DFT-PBE run on ScCr4As2 [P42/mnm] finished: formation energy = -0.27 eV/atom
PET-OMat-S+D3(BJ) (machine-learned potential) run on AlB5N6 [Amm2] finished: formation energy = -1.08 eV/atom
PBE+U run on Co3 O12 Sn4 Sr1 [No. 204] finished: formation energy = -1.95 eV/atom
DFT (LDA) run on Fe1 Mo1 P2 [No. 164] finished: formation energy = -0.70 eV/atom
MACE-MPA-0 (machine-learned potential) run on As1 Ba1 Bi1 Ni2 [No. 107] finished: formation energy = -0.46 eV/atom
MACE-MPA-0 (machine-learned potential) run on Ca1 Fe4 Hf1 [No. 216] finished: formation energy = 0.02 eV/atom
DFT-PBE run on O5 Ta1 V1 [No. 107] (remark: doubtful: it includes the strain energy of another functional's geometry) finished: formation energy = -2.40 eV/atom
DFT (r2SCAN) run on C3 Nb1 Ta1 V1 [No. 164], P-3m1 order with 33% unlike pairs finished: formation energy = -0.64 eV/atom
DFT-PBEsol run on H4 Li2 Pd1 [No. 139] finished: formation energy = -0.35 eV/atom
PW91 run on ZrSe2 (zirconium diselenide), sheet finished: formation energy = -1.42 eV/atom
DFT-PBE run on Mo3 Ni1 Ti2 [No. 8] finished: formation energy = 0.09 eV/atom
vdW-DF2 run on Al1 C1 [No. 194] finished: formation energy = 0.10 eV/atom
RPBE run on Ir1 Ni2 Pt2 Si4 [No. 156] finished: formation energy = -0.32 eV/atom
MACE-MPA-0 (machine-learned potential) run on Au1 Th1 [No. 63] finished: formation energy = -0.61 eV/atom
DFT-PBEsol run on Nb1 O5 Ta1 [No. 107] finished: formation energy = -2.64 eV/atom
DFT-PBEsol run on LaB6 (lanthanum hexaboride) [No. 221] finished: formation energy = -0.56 eV/atom [measured: formation enthalpy = -400.4 kJ/mol (298 K, solution calorimetry in Pt)]
r2SCAN+rVV10 run on CuSbSe2 (copper antimony diselenide) [No. 71] (remark: doubtful: it includes the strain energy of another functional's geometry) finished: formation energy = 0.04 eV/atom [measured: CuSbSe2 (Pnma): formation enthalpy = -98.4 kJ/mol (at 298 K, by electromotive force measurements)]
DFT (LDA) run on CsRbPb2I6 [P4/mmm] (remark: doubtful: it includes the strain energy of another functional's geometry) finished: formation energy = -1.23 eV/atom
rSCAN run on Ba2 O6 Ta1 Ti1 [No. 123] (remark: doubtful: it includes the strain energy of another functional's geometry) finished: formation energy = -3.37 eV/atom
LAK run on O6 Pb1 Sr1 Ti2 [No. 99] (remark: doubtful: it includes the strain energy of another functional's geometry) finished: formation energy = -3.07 eV/atom
PET-OMAD-S (machine-learned potential) run on In1 Mo3 S3 [No. 176] finished: formation energy = -0.56 eV/atom
PET-OMat-S (machine-learned potential) run on Hf2WPtSi4 [Pm] finished: formation energy = -0.46 eV/atom
PET-MAD-S 1.6 (machine-learned potential) run on Mg1 Pb1 S1 Se1 [No. 25] finished: formation energy = -0.95 eV/atom
PET-OMAD-S (machine-learned potential) run on CdHgSe2 [R3m] finished: formation energy = -0.38 eV/atom